cubic perovskite calcium titanium trioxide was studied in MACE-MPA-0 (a learned potential that was trained on PBE), at its own relaxed structure and not DFT's, where its volume equals 12 Å³/atom. Experimentally, CaTiO3 (Pnma) has a volume of 11.17 Å³/atom (diffraction). Within r2SCAN0, orthorhombic BaV2O6·H2O (space group P2_12_12_1, No. 19) is found to have a volume of 13 Å³/atom. Within vdW-DF3-opt2, delafossite silver indium oxide (space group R-3m, No. 166) is found to have a volume of 15 Å³/atom. As measured, AgInO2 (R-3m) has a volume of 14.63 Å³/atom (diffraction). Within r2SCANh, GGG garnet is found to have a volume of 12 Å³/atom. In experiments on it, the volume is 11.87 Å³/atom (diffraction). Within r2SCAN meta-GGA, orthorhombic diiridium trisulfide (Ir2S3) (space group Pbcn, No. 60) is found to have a volume of 16 Å³/atom. Within r2SCAN0, cubic TmPt2 (space group Fd-3m, No. 227) is found to have a volume of 18 Å³/atom. Measurements on it find a volume of 17.97 Å³/atom (diffraction). Within HSE06 hybrid DFT, rhombohedral LaIr3 (space group R-3m, No. 166) is found to have a volume of 18 Å³/atom. Within revPBE+D3, hexagonal Lu5Ge3 (space group P6_3/mcm, No. 193) is found to have a volume of 22 Å³/atom. Within revPBE, Cs2CO3 (space group P21/c) is found to have a volume of 25 Å³/atom. Experimentally, it has a volume of 21.21 Å³/atom (diffraction). CsBiGeS4 (space group P21/c) was studied in optB88-vdW, where its volume equals 29 Å³/atom. Measurements on it find a volume of 28.72 Å³/atom (153 K, diffraction). hexagonal barium manganese trioxide (BaMnO3) (space group P6_3mc, No. 186) was studied in r2SCAN+rVV10, where its volume equals 13 Å³/atom. When BaMnO3 (P63/mmc) is measured, the volume is 13.54 Å³/atom (diffraction). C15 Laves phase CeIr2 was studied in DFT (PBEsol), where its volume equals 18 Å³/atom. Within rev-vdW-DF2, orthorhombic potassium trihydrogen selenite (KH3Se2O6) (space group Pbcn, No. 60) is found to have a volume of 13 Å³/atom. tetragonal Hf2Au (space group I4/mmm, No. 139) was studied in r2SCANh, where its volume equals 20 Å³/atom. Experimentally, it has a volume of 20.19 Å³/atom (diffraction). Within B3LYP, Au (space group Fm-3m) is found to have a volume of 19 Å³/atom. Measurements on Au (Fm-3m) find a volume of 16.88 Å³/atom (293 K, diffraction). Within LAK, monoclinic CsSbSe2 (space group P2_1/c, No. 14) is found to have a volume of 39 Å³/atom. Measurements on CsSbSe2 (P21/c) find a volume of 35.65 Å³/atom (diffraction). orthorhombic Ga2SnGeS6 (space group Fdd2, No. 43) was studied in optB88-vdW, where its volume equals 24 Å³/atom. In experiments on it, the volume is 23.79 Å³/atom (298 K, diffraction). Within vdW-DF2, alpha-elemental tin (space group Fd-3m, No. 227) is found to have a volume of 41 Å³/atom. Experimentally, Sn (Fd-3m) has a volume of 34.19 Å³/atom (diffraction). Within RPBE, orthorhombic EuZnGeS4 (space group Fddd, No. 70) is found to have a volume of 25 Å³/atom. Experimentally, it has a volume of 23.04 Å³/atom (296 K, diffraction). L12 FePt3 (space group Pm-3m) was studied in PET-OMat (a learned potential that was trained on PBE), at its own relaxed structure and not DFT's, where its volume equals 15 Å³/atom. In the lab, FePt3 (Pm-3m) shows a volume of 14.42 Å³/atom (diffraction). monoclinic yttrium trichloride (YCl3) (space group C2/m, No. 12) was studied in PET-OMATPES (a learned potential that was trained on r2SCAN), at its own relaxed structure and not DFT's, where its volume equals 33 Å³/atom. In the lab, it shows a volume of 31.05 Å³/atom (diffraction). CaMgSi (space group Pnma) was studied in r2SCAN0, where its volume equals 23 Å³/atom. In experiments on CaMgSi (Pnma), the volume is 22.93 Å³/atom (296 K, diffraction). monoclinic Tl2SnS3 (space group C2/m, No. 12) was studied in optB88-vdW, where its volume equals 28 Å³/atom. In the lab, it shows a volume of 27.15 Å³/atom (diffraction). Within rev-vdW-DF2, trigonal palladium thiophosphate (Pd3P2S8) (space group P-3m1, No. 164) is found to have a volume of 23 Å³/atom. In experiments on it, the volume is 22.54 Å³/atom (diffraction). vacancy-ordered double perovskite cesium hexabromotellurate(IV) (space group Fm-3m, No. 225) was studied in BEEF-vdW, where its volume equals 42 Å³/atom. In the lab, it shows a volume of 35.85 Å³/atom (diffraction). Cs5P5Se12 (space group P-4) was studied in PBE+D3, where its volume equals 33 Å³/atom. Measurements on it find a volume of 33.46 Å³/atom (292 K, diffraction). Within vdW-DF2, cubic mercury chromium selenide (HgCr2Se4) (space group Fd-3m, No. 227) is found to have a volume of 25 Å³/atom. Within revTPSS, monoclinic molybdenum(IV) oxide (space group P2_1/c, No. 14) is found to have a volume of 11 Å³/atom. In the lab, MoO2 (P21/c) shows a volume of 10.83 Å³/atom (diffraction). zinc-blende copper monofluoride was studied in DFT (PBEsol), where its volume equals 13 Å³/atom. 1T-hafnium(IV) telluride (space group P-3m1, No. 164) was studied in r2SCAN+D3, where its volume equals 31 Å³/atom. Within r2SCAN-L, aluminium antimonide (AlSb) is found to have a volume of 29 Å³/atom. Experimentally, it has a volume of 28.86 Å³/atom (diffraction). Within revPBE, PbFeO(BO3) (space group Pnma) is found to have a volume of 14 Å³/atom. In experiments on it, the volume is 12.43 Å³/atom (diffraction).